DFT results

Compound; Symmetry; Case; Method; Remark; Result; experimental value
PtP2; Pnnm; -; r²SCAN; -; "mean on site force constant (Pt) 332 N/m; mean on site force constant (P) 266 N/m"; -
ordered Ba0.8Sr0.2Te; R-3m; -; r2SCAN+rVV10; without LO-TO splitting; highest zone-center phonon 147 cm-1; -
GaAl2Sb3; Cc; -; HSE06 with spin–orbit coupling; -; "undoped conductivity over relaxation time (best conducting, 900 K) 0.0032 ×10¹⁸ per Ω m s; undoped conductivity over relaxation time (second, 900 K) 0.0029 ×10¹⁸ per Ω m s; undoped conductivity over relaxation time (third, 900 K) 0.0028 ×10¹⁸ per Ω m s"; -
ordered Hf0.875Zr0.125O2; P1; at a temperature of 300 K; r²SCAN; -; "cubic forces at classical thermal displacements percent of harmonic 12; four phonon percent of heat carrying phonons scattering 3; tunnelling percent of conductivity 7"; -
ordered ZrSb0.5P0.5; P6_3/mmc; -; r²SCAN; -; "rms displacement along one axis at 0 K (Zr) 0.036 Å; rms displacement along one axis at 0 K (Sb) 0.034 Å; rms displacement along one axis at 0 K (P) 0.044 Å"; -
CuAlTeS; Cc; -; r2SCAN with spin–orbit coupling; -; undoped conductivity over relaxation time (900 K) 9.7e-05 ×10¹⁸ per Ω m s; -
Rb2TiF6; P6_3mc; -; r²SCAN; signs depend on the cell's orientation; "ions' part of the Pockels coefficient (r13) -0.70 pm/V; ions' part of the Pockels coefficient (r33) -0.51 pm/V; ions' part of the Pockels coefficient (r51) 0.05 pm/V"; -
fcc Ir; Fm-3m; -; r²SCAN; -; "zero point swelling 0.21 % of volume; volume at 300 K 14.29 Å³/atom; density at 300 K 22.33 g/cm³; static bulk modulus 377 GPa; bulk modulus at 0 K 373 GPa; bulk modulus at 300 K 366 GPa"; volume = 14.15 Å³/atom (diffraction), density = 22.65 g/cm³ (native iridium), bulk modulus = 355 GPa (fcc, 300 K)
CaMg2AsP; P3m1; at a temperature of 600 K; r²SCAN; -; "lattice thermal conductivity 2.8 W/(m K); isotopically pure lattice thermal conductivity 2.9 W/(m K); lattice thermal conductivity in 100 nm grains 2.3 W/(m K); lattice thermal diffusivity 1.6 mm²/s; isochoric heat capacity 1.80 MJ/(m³ K); heat capacity weighted anharmonic linewidth percent of frequency 2.6"; -
Ca6RuO8; Fm-3m; -; r²SCAN; -; magnetic moment 0.00 μB/atom; -
Ca4BiSbO; I4mm; electrons; r2SCAN with spin–orbit coupling; The undoped crystal's own electrons and holes change the coefficient by 10 μV/K or more up to 10¹⁸ per cm³ at 900 K, and the second set's often at heavier doping and lower temperature too. Those values hang on the gap, and on giving electrons and holes the same relaxation time. r2SCAN usually makes a gap too narrow. HSE06 gives these bands a gap of 1.09 eV; "Seebeck coefficient at 900 K (doping 1e+18 per cm³) -483 μV/K; Seebeck coefficient at 900 K (doping 1e+19 per cm³) -317 μV/K; Seebeck coefficient at 900 K (doping 1e+20 per cm³) -153 μV/K"; -
La2CoAlO6; R-3; at a temperature of 600 K; r2SCAN+U; -; "lattice thermal conductivity 2.8 W/(m K); isotopically pure lattice thermal conductivity 2.8 W/(m K); lattice thermal conductivity in 100 nm grains 2.7 W/(m K); lattice thermal diffusivity 0.80 mm²/s; isochoric heat capacity 3.52 MJ/(m³ K); heat capacity weighted anharmonic linewidth percent of frequency 5.1"; -